Relaxed structures from a DFT study of Co on Y's site in Y3Al5O12 (Ia-3d)

They can include metastable forms and reference structures, such as a clean host or a free molecule. Learned potentials proposed many of the starting structures, and made any amorphous part.

A periodic cell (Al20CoO48Y11, charge +1, atomic moments summing to 1 μB), relaxed in r2SCAN with forces of up to 0.23 eV/Å left:
80
Lattice="6.0052 6.0052 -6.0052 6.0052 6.0052 6.0052 6.0052 -6.0052 -6.0052" pbc="T T T"
O 11.832 0.647 -10.192
Al 10.631 0.025 -9.047
Al 9.033 2.977 -9.012
O 13.224 2.29 -8.521
O 9.442 1.19 -8.423
Al 11.962 3.003 -7.455
O 8.441 3.325 -7.242
O 7.781 -0.39 -6.613
O 6.602 -4.197 -6.41
O 12.609 4.216 -6.357
O 11.374 1.79 -6.333
Al 9 -1.525 -6.01
Al 11.999 0.023 -5.981
Y 8.99 1.484 -5.999
Al 9.023 4.486 -6.037
Y 15.038 4.524 -5.982
Al 6.071 5.983 -6.007
Al 11.997 6.004 -6.002
O 6.58 1.766 -5.683
O 7.813 5.628 -5.591
O 10.243 -0.397 -5.457
O 13.795 6.367 -5.387
O 8.401 -2.663 -4.771
O 14.42 2.66 -4.787
O 9.591 3.38 -4.783
Y 6.028 -3.014 -4.527
Al 5.984 2.969 -4.526
Y 11.99 3.032 -4.486
O 6.37 -0.61 -4.228
O 12.4 0.603 -4.23
O 11.564 5.408 -4.199
O 8.68 1.16 -3.63
O 15.468 4.808 -3.59
O 9.145 7.168 -3.465
O 4.764 2.365 -3.388
O 7.196 3.4 -3.384
O 13.24 8.397 -3.39
Al 9.023 -2.976 -2.981
Y 4.505 -0.004 -3
Al 7.503 -0.004 -3.016
Y 10.513 -0.013 -3.004
Al 3.021 3.009 -3.001
Al 8.928 2.981 -3.037
Al 10.411 5.981 -2.981
Y 13.521 6.005 -2.998
O 4.832 -2.411 -2.653
O 10.751 2.49 -2.637
O 13.235 3.627 -2.642
Co 7.58 6.393 -2.565
O 8.616 -1.238 -2.4
O 2.625 1.214 -2.395
O 9.072 4.948 -2.358
O 5.927 5.564 -1.867
O 6.391 0.611 -1.788
O 11.588 6.582 -1.806
Y 6.05 2.966 -1.545
Al 12.002 3.028 -1.514
Y 12.036 9.019 -1.516
O 8.423 2.63 -1.205
O 3.639 3.383 -1.226
O 9.645 8.67 -1.213
O 7.803 6.497 -0.652
O 4.245 -0.389 -0.636
O 10.252 0.369 -0.569
O 11.366 4.223 -0.381
Y 2.954 1.452 -0.044
Al 9.017 1.493 0.005
Y 8.984 4.492 0.025
Al 11.994 5.997 -0.016
Al 9.079 7.564 0.024
O 6.614 4.238 0.341
O 5.374 1.773 0.382
O 11.414 10.221 0.368
O 10.198 6.357 0.61
O 9.637 2.62 1.216
Al 6.017 2.996 1.476
O 8.646 4.775 2.396
O 4.778 3.56 2.607
Al 7.515 5.992 3.006
O 6.344 5.377 4.172

A periodic cell (Al20CoO48Y11, charge +1, atomic moments summing to 2.9 μB), relaxed in r2SCAN with forces of up to 0.21 eV/Å left:
80
Lattice="6.0052 6.0052 -6.0052 6.0052 6.0052 6.0052 6.0052 -6.0052 -6.0052" pbc="T T T"
O 11.792 0.639 -10.203
Al 10.615 0.013 -9.028
Al 9.028 2.981 -9.013
O 13.227 2.287 -8.565
O 9.434 1.194 -8.417
Al 11.976 2.989 -7.476
O 8.432 3.334 -7.24
O 7.786 -0.39 -6.611
O 6.598 -4.203 -6.41
O 12.611 4.21 -6.374
O 11.381 1.785 -6.349
Al 9.007 -1.522 -6.008
Al 12.03 0.022 -5.994
Y 8.997 1.485 -6.003
Al 9.014 4.488 -6.029
Y 15.034 4.515 -5.99
Al 6.059 5.98 -6.014
O 6.585 1.766 -5.68
O 10.251 -0.396 -5.457
O 7.805 5.634 -5.545
O 13.793 6.367 -5.398
O 8.412 -2.674 -4.777
O 14.42 2.665 -4.78
O 9.599 3.379 -4.788
Y 6.022 -3 -4.535
Al 5.984 2.969 -4.527
Y 12 3.02 -4.498
O 6.378 -0.618 -4.229
O 12.381 0.611 -4.214
O 11.578 5.401 -4.212
O 8.679 1.165 -3.628
O 15.453 4.808 -3.595
O 9.16 7.144 -3.468
O 4.767 2.372 -3.386
O 7.202 3.427 -3.394
O 13.236 8.391 -3.389
Al 9.009 -2.972 -2.98
Y 4.509 -0.001 -3.01
Al 7.504 -0.003 -3.017
Y 10.515 -0.01 -3.011
Al 3.018 3.013 -3.006
Al 8.932 2.981 -3.044
Al 10.445 5.965 -2.988
Y 13.526 6.005 -3.003
O 4.829 -2.416 -2.658
Co 7.61 6.35 -2.684
O 10.749 2.493 -2.639
O 13.232 3.626 -2.643
O 8.619 -1.236 -2.404
O 2.624 1.213 -2.396
O 9.098 4.937 -2.391
O 5.898 5.523 -1.875
O 6.389 0.61 -1.794
O 11.597 6.581 -1.809
Y 6.049 2.988 -1.551
Al 12.002 3.027 -1.517
Y 12.03 9.009 -1.513
O 8.424 2.64 -1.213
O 3.634 3.386 -1.231
O 9.624 8.654 -1.215
O 4.233 -0.39 -0.637
O 10.248 0.372 -0.576
O 7.801 6.457 -0.582
O 11.364 4.227 -0.389
Y 2.958 1.461 -0.074
Al 5.992 -0.005 -0.01
Al 9.012 1.498 0
Y 8.971 4.511 0.029
Al 11.999 5.998 -0.014
Al 9.053 7.547 0.032
O 6.608 4.221 0.35
O 5.365 1.768 0.376
O 11.409 10.218 0.365
O 10.216 6.366 0.611
O 9.635 2.619 1.216
Al 6.011 2.985 1.478
O 8.646 4.78 2.396
O 4.769 3.542 2.612
Al 7.51 5.993 3.002
O 6.349 5.372 4.179

A periodic cell (Al20CoO48Y11, charge +1, atomic moments summing to 4.8 μB), relaxed in r2SCAN with forces of up to 0.15 eV/Å left:
80
Lattice="6.0052 6.0052 -6.0052 6.0052 6.0052 6.0052 6.0052 -6.0052 -6.0052" pbc="T T T"
O 11.807 0.613 -10.172
Al 10.591 -0.003 -9.019
Al 9.028 2.98 -9.012
O 13.236 2.314 -8.579
O 9.425 1.192 -8.422
Al 11.986 2.993 -7.48
O 8.429 3.339 -7.238
O 7.783 -0.381 -6.618
O 6.603 -4.213 -6.387
O 11.393 1.784 -6.352
O 12.611 4.213 -6.373
Al 9.001 -1.514 -6.012
Al 12.001 0.009 -5.993
Y 8.996 1.488 -6.005
Al 9.026 4.482 -6.027
Y 15.023 4.508 -5.993
Al 6.048 5.982 -6.009
Al 12.001 6.002 -6.007
O 6.587 1.774 -5.67
O 7.796 5.616 -5.524
O 10.234 -0.385 -5.439
O 13.794 6.366 -5.399
O 8.394 -2.645 -4.783
O 14.415 2.641 -4.792
O 9.609 3.375 -4.787
Y 6.031 -2.989 -4.526
Al 5.987 2.984 -4.526
Y 12.003 3.02 -4.496
O 6.368 -0.606 -4.23
O 12.39 0.599 -4.229
O 11.589 5.403 -4.213
O 8.656 1.19 -3.622
O 15.439 4.798 -3.603
O 9.215 7.185 -3.548
O 4.783 2.378 -3.382
O 7.216 3.493 -3.394
O 13.238 8.396 -3.386
Y 4.502 0 -3.004
Al 7.503 -0.004 -3.015
Y 10.509 -0.006 -3.006
Al 3.015 3.004 -3.005
Al 8.962 3.002 -3.027
Al 10.435 6.005 -3.012
Y 13.514 6 -3.006
O 4.823 -2.413 -2.651
Co 7.538 6.271 -2.684
O 10.766 2.458 -2.634
O 13.234 3.613 -2.639
O 8.626 -1.231 -2.406
O 2.628 1.214 -2.394
O 9.17 4.891 -2.401
O 6.384 0.61 -1.792
O 5.828 5.487 -1.841
O 11.597 6.591 -1.812
Y 6.03 2.982 -1.523
Al 12.009 3.013 -1.508
Y 12.022 9.008 -1.518
O 8.417 2.633 -1.211
O 3.631 3.383 -1.225
O 9.627 8.655 -1.222
O 7.788 6.439 -0.664
O 4.228 -0.38 -0.626
O 10.247 0.369 -0.565
O 11.375 4.222 -0.386
Y 2.982 1.484 -0.018
Al 9.01 1.495 0.003
Y 8.989 4.489 0.022
Al 11.994 6.001 -0.021
Al 9.043 7.538 0.001
O 5.386 1.778 0.375
O 6.617 4.229 0.352
O 11.407 10.223 0.366
O 10.199 6.361 0.594
O 9.641 2.615 1.216
Al 6.015 2.997 1.485
O 8.647 4.777 2.393
O 4.782 3.576 2.613
Al 3.013 3.01 3.007
Al 7.515 5.997 2.997
O 6.363 5.385 4.189

A periodic cell (Al20CoO48Y11, charge +3, atomic moments summing to 4.6 μB), relaxed in r2SCAN with forces of up to 0.25 eV/Å left:
80
Lattice="6.0052 6.0052 -6.0052 6.0052 6.0052 6.0052 6.0052 -6.0052 -6.0052" pbc="T T T"
O 11.957 0.626 -9.987
Al 10.536 -0.011 -9.012
Al 9.021 2.983 -9.014
O 13.221 2.485 -8.541
O 9.41 1.193 -8.422
Al 11.936 3.068 -7.451
O 8.433 3.327 -7.24
O 7.771 -0.391 -6.615
O 11.423 1.773 -6.379
O 6.584 -4.235 -6.339
O 12.588 4.247 -6.339
Al 8.995 -1.52 -6.011
Al 11.976 0.004 -5.97
Y 8.986 1.474 -6.017
Al 9.093 4.428 -6.043
Y 14.998 4.511 -5.999
O 6.579 1.782 -5.661
O 7.756 5.545 -5.623
O 10.229 -0.391 -5.434
O 13.786 6.373 -5.388
O 8.424 -2.679 -4.778
O 14.416 2.622 -4.816
O 9.655 3.34 -4.792
Y 6.032 -2.928 -4.509
Al 6.018 3.019 -4.53
Y 12.019 3.003 -4.498
O 12.412 0.584 -4.255
O 6.369 -0.619 -4.245
O 11.579 5.447 -4.218
O 8.661 1.17 -3.634
O 15.425 4.798 -3.631
O 4.815 2.411 -3.39
O 7.291 3.537 -3.4
O 9.009 7.024 -3.411
O 13.238 8.409 -3.396
Al 9.005 -2.953 -2.983
Y 4.511 0.015 -3.019
Al 7.492 0 -3.014
Y 10.504 -0.016 -3.028
Al 9.01 2.91 -3.028
Al 10.452 6.008 -2.997
Y 13.501 6.009 -3.019
O 4.792 -2.378 -2.645
O 10.794 2.36 -2.635
O 13.231 3.601 -2.645
Co 7.239 6.539 -2.625
O 8.634 -1.204 -2.401
O 2.637 1.23 -2.406
O 9.511 4.631 -2.318
O 6.37 0.607 -1.793
O 5.781 5.494 -1.826
O 11.593 6.63 -1.81
Y 6.063 2.954 -1.533
Al 12.019 2.978 -1.513
Y 12.031 8.989 -1.52
O 8.411 2.6 -1.204
O 3.635 3.396 -1.239
O 9.629 8.663 -1.244
O 7.806 6.435 -0.816
O 4.205 -0.361 -0.621
O 10.254 0.366 -0.529
O 11.375 4.219 -0.419
Y 2.986 1.508 -0.08
Al 5.997 0.019 0.011
Al 9.007 1.484 0.021
Al 11.989 6.019 -0.033
Al 9.05 7.538 -0.037
Y 8.973 4.452 0.054
O 6.62 4.24 0.339
O 5.355 1.793 0.379
O 11.411 10.255 0.371
O 10.173 6.344 0.582
O 9.67 2.601 1.224
Al 6.013 3.007 1.482
O 8.646 4.778 2.381
O 4.772 3.56 2.614
Al 7.536 6.01 2.971
Al 9.026 9.019 2.979
O 6.401 5.405 4.192
Al 5.992 5.978 5.934

A periodic cell (Al20CoO48Y11, charge +3, atomic moments summing to 4.6 μB), relaxed in r2SCAN with forces of up to 0.21 eV/Å left:
80
Lattice="6.0052 6.0052 -6.0052 6.0052 6.0052 6.0052 6.0052 -6.0052 -6.0052" pbc="T T T"
O 11.998 0.424 -10.027
Al 9.026 -2.968 -9.009
Al 10.57 0.003 -9.013
O 13.251 2.615 -8.544
O 9.443 1.217 -8.436
Al 11.936 3.042 -7.424
O 8.431 3.341 -7.238
O 7.781 -0.354 -6.595
O 6.591 -4.223 -6.325
O 11.374 1.79 -6.335
O 12.591 4.245 -6.322
Al 9.083 4.458 -6.06
Al 8.992 -1.488 -5.972
Y 8.999 1.494 -6.003
Y 14.995 4.527 -5.974
Al 11.997 6.02 -5.98
Al 12.001 0.03 -5.904
O 6.594 1.817 -5.613
O 7.795 5.543 -5.481
O 10.218 -0.368 -5.355
O 13.784 6.402 -5.399
O 8.415 -2.659 -4.761
O 14.429 2.663 -4.772
O 9.601 3.375 -4.776
Y 6.013 -2.939 -4.498
Al 5.959 3.047 -4.525
Y 12.031 3.026 -4.467
O 6.37 -0.6 -4.221
O 12.372 0.637 -4.166
O 11.611 5.427 -4.19
O 8.603 1.26 -3.586
O 15.428 4.818 -3.616
O 9.062 6.982 -3.62
Co 7.778 5.616 -3.531
O 7.201 3.832 -3.417
O 13.233 8.399 -3.36
O 4.839 2.433 -3.329
Al 3.013 -3.009 -3.01
Al 9.001 -2.909 -2.961
Y 4.504 0.018 -3.008
Al 7.473 0.04 -2.999
Y 10.514 0.03 -2.974
Al 9.047 2.972 -3.003
Al 10.479 6.014 -2.99
Y 13.525 6.026 -2.993
O 4.798 -2.375 -2.625
O 10.79 2.434 -2.606
O 13.245 3.621 -2.604
O 9.236 4.829 -2.484
O 8.617 -1.167 -2.384
O 2.645 1.243 -2.377
O 6.364 0.631 -1.768
O 11.59 6.634 -1.787
O 5.506 5.316 -1.634
Al 12.022 3.017 -1.476
Y 12.018 9.005 -1.5
Y 6.036 2.949 -1.44
O 8.399 2.67 -1.232
O 3.635 3.424 -1.205
O 9.593 8.644 -1.238
O 4.218 -0.347 -0.614
O 10.241 0.395 -0.545
O 7.72 6.413 -0.528
O 11.375 4.241 -0.379
Y 2.975 1.51 -0.056
Al 8.999 1.525 0.004
Al 11.986 6.027 0.003
Al 8.993 7.54 -0.002
Y 8.958 4.534 0.058
O 5.343 1.789 0.409
O 6.606 4.219 0.413
O 11.386 10.255 0.353
O 10.194 6.395 0.606
O 9.651 2.63 1.218
Al 6.002 2.992 1.527
O 8.644 4.798 2.403
O 4.755 3.546 2.646
Al 7.525 6.018 3.018
O 6.375 5.41 4.214
Al 6.006 5.992 5.968

A periodic cell (Al20CoO48Y11, charge +1, atomic moments summing to 4.8 μB), relaxed in r2SCAN with forces of up to 0.19 eV/Å left:
80
Lattice="6.0052 6.0052 -6.0052 6.0052 6.0052 6.0052 6.0052 -6.0052 -6.0052" pbc="T T T"
O 11.798 0.549 -10.184
Al 10.575 0.002 -9.014
Al 9.012 2.994 -9.004
Al 14.966 2.99 -8.983
O 13.212 2.458 -8.616
O 9.422 1.198 -8.402
Al 11.985 3.007 -7.486
O 8.404 3.356 -7.215
O 7.778 -0.376 -6.611
O 6.612 -4.234 -6.366
O 11.404 1.774 -6.371
O 12.587 4.22 -6.349
Al 9.002 -1.507 -6.008
Y 9.006 1.482 -6.015
Al 9.024 4.468 -5.991
Y 15.003 4.507 -6.002
Al 11.985 5.999 -5.985
O 6.595 1.78 -5.639
O 10.246 -0.38 -5.456
O 13.782 6.371 -5.391
O 7.781 5.58 -5.34
O 8.407 -2.643 -4.789
O 14.423 2.65 -4.776
O 9.621 3.34 -4.785
Y 6.018 -2.997 -4.494
Al 5.976 3.001 -4.527
Y 12.012 3 -4.489
O 6.37 -0.619 -4.213
O 12.371 0.608 -4.194
O 11.588 5.407 -4.195
O 8.625 1.212 -3.601
O 15.424 4.801 -3.589
O 9.176 7.132 -3.58
O 4.808 2.394 -3.359
O 7.219 3.644 -3.418
O 13.226 8.391 -3.366
Co 7.487 5.797 -3.173
Y 4.495 -0.01 -3.001
Al 7.493 -0.009 -2.995
Y 10.501 -0.012 -2.995
Al 3.017 3.012 -2.997
Al 9.001 2.99 -3.013
Al 10.427 5.996 -2.993
Y 13.505 5.996 -2.997
O 4.781 -2.392 -2.627
O 10.779 2.422 -2.619
O 13.231 3.604 -2.624
O 8.636 -1.212 -2.386
O 2.635 1.218 -2.39
O 9.202 4.823 -2.449
O 5.858 5.436 -1.892
O 6.363 0.6 -1.776
O 11.584 6.595 -1.793
Y 6.026 2.975 -1.493
Al 12.011 2.999 -1.49
Y 11.996 8.986 -1.504
O 8.392 2.63 -1.221
O 3.634 3.385 -1.217
O 9.607 8.634 -1.215
O 4.186 -0.369 -0.594
O 10.229 0.372 -0.572
O 7.792 6.394 -0.526
O 11.377 4.216 -0.378
Y 2.974 1.503 -0.015
Al 8.996 1.499 0.007
Y 8.983 4.504 0.018
Al 6.04 6.024 0.007
Al 11.994 5.996 0.002
Al 9.026 7.521 0.017
Al 12.007 11.99 -0.002
O 5.366 1.775 0.389
O 6.594 4.211 0.366
O 11.388 10.219 0.354
O 10.22 6.369 0.622
O 9.625 2.612 1.225
Al 6 2.991 1.504
O 8.629 4.782 2.392
O 4.761 3.551 2.632
Al 7.512 6.003 3.01
O 6.383 5.397 4.23

A periodic cell (Al20CoO48Y11, charge +1, atomic moments summing to 4.8 μB), relaxed in r2SCAN with forces of up to 0.14 eV/Å left:
80
Lattice="6.0052 6.0052 -6.0052 6.0052 6.0052 6.0052 6.0052 -6.0052 -6.0052" pbc="T T T"
O 11.806 0.57 -10.179
Al 10.563 0.023 -9.027
O 13.2 2.468 -8.623
O 9.406 1.22 -8.424
Al 11.969 3.032 -7.498
O 8.396 3.379 -7.236
O 7.766 -0.348 -6.626
O 6.594 -4.198 -6.379
O 11.39 1.803 -6.379
O 12.579 4.248 -6.369
Al 8.989 -1.482 -6.024
Al 12.021 0.038 -6.025
Y 8.99 1.515 -6.026
Al 9.013 4.502 -6.019
Y 14.995 4.532 -6.015
O 6.586 1.812 -5.652
O 10.227 -0.353 -5.459
O 7.776 5.619 -5.413
O 13.772 6.396 -5.408
O 8.394 -2.618 -4.801
O 14.405 2.665 -4.802
O 9.599 3.379 -4.797
Y 6.01 -2.969 -4.508
Al 5.971 3.041 -4.537
Y 11.998 3.031 -4.506
O 6.357 -0.587 -4.231
O 12.371 0.626 -4.233
O 11.573 5.434 -4.212
O 8.609 1.248 -3.618
O 15.413 4.824 -3.611
O 9.159 7.165 -3.575
O 4.796 2.423 -3.379
O 7.199 3.69 -3.412
O 13.216 8.418 -3.381
Al 8.955 -2.982 -2.993
Y 4.486 0.021 -3.015
Al 7.48 0.026 -3.013
Y 10.49 0.023 -3.013
Al 8.976 3.025 -3.028
Al 15.013 3.032 -3.017
Co 7.486 5.915 -3.048
Al 10.42 6.031 -3.012
Y 13.491 6.02 -3.018
O 4.772 -2.366 -2.645
O 10.763 2.455 -2.64
O 13.219 3.631 -2.644
O 9.191 4.862 -2.458
O 8.622 -1.18 -2.407
O 2.622 1.241 -2.406
O 5.807 5.459 -1.873
O 6.353 0.634 -1.793
O 11.576 6.628 -1.81
Y 6.006 2.998 -1.504
Al 11.998 3.029 -1.51
Y 11.986 9.021 -1.518
O 8.383 2.662 -1.23
O 3.619 3.41 -1.235
O 9.595 8.67 -1.234
O 4.189 -0.343 -0.617
O 10.223 0.399 -0.579
O 7.783 6.413 -0.624
O 11.363 4.245 -0.398
Al 5.972 0.022 0.001
Al 12.013 0.005 -0.012
Y 2.959 1.523 -0.029
Al 8.986 1.523 -0.009
Y 8.977 4.523 0.012
Al 11.978 6.027 -0.015
Al 9.007 7.545 -0.019
O 11.378 10.249 0.339
O 5.354 1.803 0.377
O 6.588 4.238 0.352
O 10.196 6.396 0.598
O 9.619 2.634 1.21
Al 5.991 3.018 1.49
O 8.621 4.808 2.376
O 4.75 3.581 2.614
Al 9.002 3.016 2.991
Al 7.5 6.029 2.988
O 6.365 5.426 4.203

A periodic cell (Al20CoO48Y11, atomic moments summing to 3.9 μB), relaxed in r2SCAN with forces of up to 0.25 eV/Å left:
80
Lattice="6.0052 6.0052 -6.0052 6.0052 6.0052 6.0052 6.0052 -6.0052 -6.0052" pbc="T T T"
O 11.792 0.564 -10.205
Al 9.026 -2.963 -9.025
Al 10.593 0.02 -9.012
O 13.213 2.503 -8.651
O 9.426 1.23 -8.435
Al 12.003 3.037 -7.516
O 8.412 3.384 -7.24
O 7.794 -0.344 -6.634
O 6.615 -4.198 -6.39
O 11.403 1.818 -6.39
O 12.602 4.25 -6.37
Al 9.016 -1.477 -6.029
Y 9.021 1.513 -6.036
Al 9.022 4.51 -6.023
Y 15.014 4.533 -6.026
O 6.609 1.814 -5.666
O 10.248 -0.349 -5.457
O 7.794 5.624 -5.4
O 13.794 6.402 -5.412
O 8.414 -2.613 -4.816
O 14.431 2.686 -4.797
O 9.626 3.383 -4.813
Y 6.032 -2.98 -4.501
Al 5.998 3.032 -4.541
Y 12.018 3.023 -4.515
O 6.384 -0.584 -4.236
O 12.365 0.641 -4.218
O 11.604 5.44 -4.22
O 8.637 1.243 -3.627
O 15.423 4.835 -3.61
O 9.194 7.157 -3.601
O 4.808 2.427 -3.388
O 7.225 3.667 -3.438
O 13.233 8.421 -3.391
Co 7.52 5.889 -3.243
Al 8.96 -2.996 -2.998
Y 4.504 0.026 -3.027
Al 7.507 0.024 -3.016
Y 10.513 0.026 -3.024
Al 8.994 3.038 -3.036
Al 10.437 6.023 -3.014
Y 13.514 6.034 -3.016
O 4.783 -2.36 -2.647
O 10.786 2.45 -2.642
O 13.233 3.641 -2.647
O 9.256 4.835 -2.452
O 8.657 -1.173 -2.407
O 2.637 1.246 -2.416
O 5.797 5.434 -1.858
O 6.374 0.628 -1.802
O 11.602 6.627 -1.817
Al 12.016 3.033 -1.513
Y 6.029 3.051 -1.53
Y 12.002 9.016 -1.531
O 8.395 2.657 -1.238
O 3.627 3.406 -1.239
O 9.612 8.664 -1.231
O 4.206 -0.341 -0.621
O 10.238 0.404 -0.591
O 7.807 6.416 -0.526
O 11.398 4.248 -0.393
Al 5.993 0.027 -0.01
Y 2.985 1.526 -0.025
Al 9.006 1.533 -0.014
Y 8.983 4.564 -0.035
Al 6.056 6.049 -0.039
Al 12.007 6.03 -0.02
Al 9.021 7.543 -0.002
O 11.397 10.244 0.331
O 5.38 1.806 0.357
O 6.606 4.233 0.359
O 10.241 6.408 0.598
O 9.63 2.654 1.197
Al 6.002 3.015 1.483
O 8.637 4.816 2.376
O 4.764 3.572 2.612
Al 9.02 3.027 2.98
Al 7.511 6.035 2.979
O 6.38 5.421 4.197
Al 6.022 6.014 5.984

A periodic cell (Al20CoO48Y11, charge -2, atomic moments summing to 2 μB), relaxed in r2SCAN with forces of up to 0.22 eV/Å left:
80
Lattice="6.0052 6.0052 -6.0052 6.0052 6.0052 6.0052 6.0052 -6.0052 -6.0052" pbc="T T T"
O 11.586 0.633 -10.287
Al 10.571 -0.002 -9.032
O 13.227 2.558 -8.631
O 9.385 1.193 -8.424
Al 12.004 3.008 -7.506
O 8.404 3.325 -7.237
O 7.791 -0.39 -6.63
O 6.616 -4.229 -6.406
O 11.381 1.793 -6.376
O 12.608 4.211 -6.351
Al 9.009 -1.524 -6.025
Y 9.005 1.474 -6.025
Al 9.008 4.479 -6.035
Y 15.024 4.495 -6.014
Al 6.028 5.987 -5.978
O 6.588 1.754 -5.678
O 7.786 5.603 -5.575
O 10.217 -0.384 -5.415
O 13.807 6.353 -5.394
O 8.39 -2.622 -4.805
O 14.422 2.652 -4.783
O 9.629 3.347 -4.82
Y 6.026 -3.102 -4.478
Al 5.994 2.96 -4.531
Y 12.003 2.995 -4.504
O 6.369 -0.601 -4.226
O 12.351 0.612 -4.202
O 11.619 5.393 -4.215
O 9.446 7.28 -3.673
O 8.659 1.175 -3.639
O 15.399 4.779 -3.59
O 4.789 2.379 -3.38
O 7.249 3.458 -3.442
O 13.204 8.37 -3.374
Y 4.494 -0.021 -3.009
Al 7.514 -0.027 -3.016
Y 10.507 -0.026 -3
Al 3.013 2.99 -2.99
Al 9.005 2.971 -3.031
Al 10.427 6.007 -3.024
Y 13.504 5.983 -3.001
Al 8.979 8.96 -3.008
Al 15.006 8.99 -3.019
O 4.764 -2.411 -2.631
O 10.792 2.393 -2.641
O 13.218 3.599 -2.638
Co 7.472 5.425 -2.536
O 8.665 -1.208 -2.385
O 2.629 1.198 -2.424
O 9.367 4.742 -2.395
O 6.384 0.566 -1.801
O 5.613 5.37 -1.756
O 11.609 6.563 -1.799
Y 6.049 3.037 -1.525
Al 12.003 2.997 -1.501
Y 11.994 8.991 -1.518
O 8.41 2.577 -1.231
O 3.594 3.331 -1.212
O 9.624 8.624 -1.208
O 4.237 -0.397 -0.616
O 10.223 0.353 -0.621
O 7.757 6.417 -0.48
O 11.406 4.19 -0.355
Y 8.95 4.516 -0.059
Al 6.003 -0.008 -0.008
Al 9.02 1.483 0.004
Al 6.004 6.005 0
Al 11.989 5.968 -0.013
Al 9.008 7.507 0.015
Y 2.977 1.45 0.077
O 5.436 1.775 0.333
O 6.598 4.209 0.404
O 11.389 10.191 0.361
O 10.218 6.361 0.604
O 9.571 2.645 1.204
Al 5.983 2.975 1.497
O 8.617 4.775 2.411
O 4.785 3.611 2.627
Al 7.491 5.993 3.004
O 6.342 5.365 4.19

A periodic cell (Al20CoO48Y11, charge +2, atomic moments summing to 3.8 μB), relaxed in r2SCAN with forces of up to 0.13 eV/Å left:
80
Lattice="6.0052 6.0052 -6.0052 6.0052 6.0052 6.0052 6.0052 -6.0052 -6.0052" pbc="T T T"
O 11.849 0.633 -10.191
Al 10.618 0.029 -9.06
Al 9.026 2.982 -9.023
O 13.223 2.329 -8.558
O 9.442 1.193 -8.429
Al 11.973 3.003 -7.473
O 8.43 3.325 -7.25
O 7.789 -0.388 -6.616
O 6.612 -4.215 -6.404
O 11.392 1.778 -6.355
O 12.599 4.22 -6.363
Al 9.01 -1.517 -6.005
Y 9.003 1.48 -6.026
Al 9.046 4.452 -6.046
Y 15.019 4.517 -5.993
Al 6.015 5.995 -6.011
Al 11.992 6 -5.995
O 6.589 1.76 -5.685
O 7.774 5.571 -5.576
O 10.254 -0.387 -5.456
O 13.788 6.372 -5.393
O 8.414 -2.669 -4.78
O 14.431 2.664 -4.777
O 9.608 3.366 -4.784
Al 5.952 2.959 -4.566
Y 6.026 -2.999 -4.521
Y 12.014 3.019 -4.495
O 6.375 -0.619 -4.226
O 12.381 0.61 -4.2
O 11.569 5.399 -4.205
O 8.644 1.19 -3.617
O 15.469 4.809 -3.597
O 9.129 7.127 -3.495
O 4.791 2.375 -3.38
O 7.233 3.409 -3.446
O 13.232 8.394 -3.388
Al 8.994 -2.973 -2.977
Y 4.51 -0.009 -3.009
Al 7.488 -0.01 -3.005
Y 10.51 0.002 -2.995
Al 3.025 3.02 -3.003
Al 8.99 2.988 -3.028
Al 10.426 5.97 -2.989
Y 13.523 6.003 -3.004
O 4.817 -2.405 -2.651
Co 7.555 6.334 -2.659
O 10.769 2.47 -2.633
O 13.241 3.626 -2.64
O 8.622 -1.22 -2.398
O 2.636 1.222 -2.391
O 9.087 4.92 -2.404
O 5.944 5.552 -1.91
O 6.38 0.617 -1.781
O 11.587 6.581 -1.81
Y 6.034 2.941 -1.519
Al 12.017 3.023 -1.509
Y 12.024 8.993 -1.521
O 8.411 2.639 -1.226
O 3.65 3.388 -1.224
O 9.624 8.653 -1.219
O 4.218 -0.38 -0.627
O 10.238 0.379 -0.58
O 7.799 6.457 -0.577
O 11.368 4.221 -0.391
Y 2.967 1.48 -0.064
Al 9.002 1.504 0.001
Y 8.978 4.504 0.027
Al 6.032 6.031 0.04
Al 11.997 5.99 -0.016
Al 9.055 7.546 0.027
O 6.594 4.222 0.336
O 5.362 1.773 0.385
O 11.399 10.228 0.358
O 10.216 6.364 0.611
O 9.635 2.619 1.212
Al 6.006 2.995 1.488
O 8.641 4.785 2.391
O 4.764 3.552 2.618
Al 7.523 6.005 3.004
O 6.369 5.385 4.198
